## Li6Cu9(PO4)8 [P-1]
r²SCAN+U results
volume: 10.6 Å³ per atom

## Ba₃Si₂As₄ [C2/c]
r2SCAN meta-GGA results
volume: 30.7 Å³ per atom
lab value: volume = 30.00 Å³/atom (diffraction)